Compound	Space group	System	Method	Remark	Result	experimental value
HfAlC₂	P4/mmm	-	PET-OMAD-S (machine-learned potential)	-	lowest q = 0 optical phonon frequency ν_opt (minus sign if imaginary) 174.1 1/cm	-
WMo₃S₈	Imm2	-	PBE+D3(BJ)	doubtful	electron effective mass m* 0.57 mₑ	-
LiCo₃O₆	C2/m	+2% biaxial strain in the (001) plane, other dimensions held	PET-OMat-S (machine-learned potential)	-	strain energy 8.318 meV per atom; average in-plane stress (tensile positive) 6.458 GPa	-
Ti2PdNiSi4	Pm	+3.6% uniaxial strain along [001], other dimensions held	PBEsol	-	mean nearest-neighbour distance 2.425 angstrom; minimum first-shell coordination distance d_min of Si 2.400 angstrom; d_max from Si to its first coordination shell 3.046 angstrom	-
Mg₅In	R32	-	WC	-	calculated Eg 0.0 eV	-
rock-salt RbH	Fm-3m	+0.75% biaxial strain in the (001) plane	PET-MAD-S 1.6 (machine-learned potential)	-	cell volume per atom 27 Å³ per atom	unstrained RbH (Fm-3m): volume 27.50 Å³/atom (diffraction)
2H-SnS2	P-3m1	+1.6% biaxial strain in the (0001) plane, other dimensions held	GW (G0W0@LDA)	-	calculated Eg^dir 2.187 eV	unstrained SnS2 (CdI2 type (C6), P-3m1): smallest direct gap 2.88 eV (direct transition, optical absorption)
W₂NbGeSi₅	I4mm	-	rSCAN	-	electronic DOS in a window of about ±0.2 eV centered on the Fermi energy 0.201 states/eV per atom	-
ZrTa₄C₅	R3̄m	-	PBEsol	-	formation energy -0.8 eV atom⁻¹	-
SnSiO₄	R3̄m	-	SevenNet-0+D3(BJ) (machine-learned potential)	-	GH 25.07 GPa; Young's modulus (Voigt–Reuss–Hill average) 69.43 GPa; elastic stiffness constant C11 133.8 GPa; elastic stiffness constant C12 70.38 GPa; elastic stiffness constant C13 77.50 GPa; elastic stiffness constant C33 208.0 GPa	-
HfSi₃O₈	C2/m	-	PBEsol	-	cell volume per atom 9 Å³ per atom	-
Zn₃InGaO₆	R3m	-	MACE-MPA-0 (machine-learned potential)	-	cell volume per atom 12 Å³ per atom	-
Rb₂PtC₂	P3̄m1	on the lattice of Cs2PtC2	PW91	-	calculated Eg^dir 1.046 eV	-
WMo₃Te₈	Pmm2	+2% uniaxial strain along [100], other dimensions held	rev-vdW-DF2	-	electron effective mass m* 0.53 mₑ	-
rock-salt HfC	Fm-3m	-	r2SCAN	-	electronic DOS in a window of about ±0.2 eV centered on the Fermi energy 0.130 states/eV per atom	-
Cu7Zn	P2/m	-	PBE	-	ρ 8.642 g/cm³; mean nearest-neighbour distance 2.570 angstrom; lattice parameter a 4.466 angstrom; unit cell dimension b 2.602 angstrom; lattice constant c 8.572 angstrom; angle between the a and c axes of the conventional cell 100.2 °	-